DFT results

r²SCAN predicts that MnIr2Co (1 0 0) (I-4m2) (3.6 Å thick) has a theoretical energy gap of 0.0 eV. r²SCAN predicts that a neutral C interstitial in HfZr3 (Pmm2) (32-atom cell, Zr-rich) has a formation energy E_f of -2.0 eV. GGA-PBEsol gives YLuO3 (R3c) a C33 of 188.8 GPa, a C44 of 70.41 GPa, a ν (Hill average) of 0.305, a longitudinal acoustic velocity (polycrystalline average) of 5.719 km/s, a transverse wave speed cT in a polycrystalline solid of 3.030 km/s and a θD from elastic constants of 420.1 K. HSE predicts that Ru2IrCo2 (Cm) has a net magnetic moment μ of 1.2 μB per atom. HSE06+D3(BJ) gives Cl substituting for Se (site 1 of 9) in Hf3Zr2SSe9 (P3m1) (1 in 36) (remark: doubtful) a total magnetization of the cell of 0.500 μB and a max. atomic spin moment ms of 0.079 μB. BEEF-vdW predicts that Fe3As (0001) (P63/mmc) (10.5 Å thick) has a density of states within about 0.2 eV of the Fermi energy of 0.667 states/eV per atom, a spin polarization around the Fermi energy of -17.94 % and a max. atomic spin moment ms of 2.643 μB. DFT-LDA predicts that the (0001) surface of Co (P6/mmm) (6.4 Å film) has a workfunction of 5.2 eV. Measurements on Co (hcp, P63/mmc) find a work function of 5.1 eV ((0001) face, 300 K, photoemission). HSE predicts that KAuSe (0 1 0) (Cmcm) (8.1 Å thick) has an E_vac − E_CBM of 2.2 eV. PBEsol+U predicts that Br_Cl (site 4 of 4) in Li3CuCl4 (R3m) (1 out of 16) has a theoretical maximum bandgap in the neighbourhood of the Fermi energy of 3.159 eV and a theoretical energy separation between the highest filled and lowest empty states of 3.159 eV. HSE gives the (11-20) surface of NiAs-type TiSe (P63/mmc) (10.1 Å film) a density of states within about 0.2 eV of the Fermi energy of 0.339 states/eV per atom. GGA-PBEsol predicts that V3Ru4Ni (I4/mmm) has a frequency of the lowest Γ-point optical mode (negative values denote imaginary frequencies) of -53.58 cm⁻¹. r²SCAN gives neutral Mn_Hf in Hf2Mn3Fe (R-3m) (cell size N_atoms = 24) a spin polarization around the Fermi energy of 22.18 %, a total magnetization of the cell of 24.76 μB and a max. atomic spin moment ms of 3.522 μB. SevenNet-0 (machine-learned potential) gives neutral V_Sb in LaIrSb (P31m) (relative to the pure elements, supercell of 27 atoms) a formation energy E_f of 2.0 eV. r²SCAN gives Al2BP2As (1 0 0) (I-4m2) (7.3 Å thick) a theoretical energy gap of 0.4 eV. HSE gives Rh2Pd (1 0 0) (I4/mmm) (8.1 Å thick) (remark: doubtful: it includes the strain energy of another functional's geometry) a surface energy of 2.1 J/m^2. HISS gives Zr2Pd3NiAl2 (11-20) (P3m1) (8.4 Å thick) a density of states within about 0.2 eV of the Fermi energy of 0.419 states/eV per atom. HSE gives KTlSe2 (I4/mcm) a C44 of 6.96 GPa, a ν (Hill average) of 0.265, a longitudinal acoustic velocity (polycrystalline average) of 2.481 km/s, a transverse wave speed cT in a polycrystalline solid of 1.403 km/s and a θD from elastic constants of 149.4 K. HSE gives ZnCd4SeSTe3 (Cm) an enthalpy of formation of -0.6 eV atom⁻¹. HSE06+D3(BJ) predicts that Li_Nb in 1T-niobium disulfide (1 out of 9) has a density of states within about 0.4 eV of the Fermi energy of 0.316 states/eV per atom. r²SCAN gives La6ZnIn (1 0 0) (I4/mmm) (13.2 Å thick) a density of states within about 0.2 eV of the Fermi energy of 1.160 states/eV per atom. GGA-PBEsol gives As substituting for Ti in tetragonal SrTiO3 (I4/mcm) (1 in 8) a ΔE_sub of 6.6 eV. HSE predicts that the (100) surface of Ti2Ge (P4/nmm) (11.0 Å film) has a density of states within about 0.2 eV of the Fermi energy of 0.893 states/eV per atom. HSE predicts that PdNiAuIn2 (11-20) (P3m1) (8.7 Å thick) has a workfunction of 4.3 eV. HSE predicts that Pd4NiIn5 (P4/mmm) has a theoretical energy gap of 0.0 eV.